compound & symmetry & system & functional & result & experimental value \\
\hline
Zr3Si4C7 & R3m & - & SevenNet-0 (machine-learned potential) & K0 187 GPa & - \\
strontium chloride (SrCl2) & P6_3/mmc & - & GW (G0W0@PBE) & calculated band gap 6.00 eV & SrCl2 (Fm-3m): band gap 7.5 eV \\
Ca1 Ge1 In2 O6 & R3 & ordered, space group R3, 80% unlike pairs & HSE06 & calculated band gap 3.29 eV & - \\
Ta6ZrRu intermetallic & I4/mmm & - & PET-MAD-S 1.6 (machine-learned potential) & ΔHf -0.07 eV/atom & - \\
ordered Al0.5Ga0.5N & P3m1 & ordered, space group P3m1, 25% unlike pairs & LDA & calculated band gap 2.93 eV & - \\
LaY3Zn3Ga intermetallic & R-3m & ordered, space group R-3m, 50% unlike pairs & SevenNet-0 (machine-learned potential) & GH 17.85 GPa; Young's modulus (Voigt–Reuss–Hill average) 48.56 GPa; max. Γ phonon freq. (computed cell) 128.8 cm^-1; E − E(R3m order, 50% unlike pairs) 2.578 meV per atom; Poisson's ratio from the Hill-averaged bulk and shear moduli 0.360; isotropic aggregate VP 3.748 km/s & - \\
Bi1 I1 Se1 & P2_1/m & - & r2SCAN+D3(BJ) & ΔHf -0.61 eV/atom & Bi1 I1 Se1 (Pnma): formation enthalpy -102.4 kJ/mol (powder, 298 K, EMF with an ionic-liquid electrolyte) \\
Ni12AlAgCu2 & P-1 & +3% biaxial strain in the (010) plane & PBEsol & density of electronic states g(E) within roughly 0.4 eV on either side of the Fermi level 1.357 states/eV per atom; spin polarization around the Fermi energy -40.90 %; maximum site-projected spin moment 0.481 μ_B; E_strain 14.22 meV per atom; mean biaxial stress (tension positive) 6.349 GPa & - \\
barium strontium titanium oxide (Ba2Sr4TiO8) & I4/mmm & - & HLE16 & strong-absorption edge at α = 10 × 10⁴ cm⁻¹ 3.286 eV; optical reflectance for 589 nm light 10.81 %; refractive index n (λ = 589 nm) 1.980; optical extinction coefficient at a wavelength of 589 nm 0.000; refractive index n (λ = 193 nm) 1.841; optical extinction coefficient at a wavelength of 193 nm 0.554 & - \\
MgZnHg4Te6 & Cm & - & HSE06 & mean distance d_avg of the 4 nearest atoms from the Te site 2.805 angstrom & - \\
C14H14N4O6 & P-1 & -1.2% [010] uniaxial strain & RS-DDH & calculated lowest direct band-gap energy E_dir 5.232 eV & - \\
Ru8Sn intermetallic & I4/mmm & - & PBEsol & density ρ 12.15 g/cc; nearest-neighbor distance averaged over all atoms 2.572 angstrom; lattice parameter a 8.139 angstrom; lattice parameter c 3.825 angstrom; mean distance d_avg of the 12 nearest atoms from the Ru site 2.702 angstrom & - \\